Computed values

TM predicts that tetragonal GaZn₂Rh₄Hf in No. 123 has an average volume per atom of 14.1 Å3/atom.

r²SCAN predicts that monoclinic MoHgO₄ in No. 15 ((100) plane strained biaxially by -1.2%) has an average volume per atom of 13.6 Å3/atom. In experiments on unstrained MoHgO4 (C2/c), the volume is 13.58 Å³/atom (diffraction).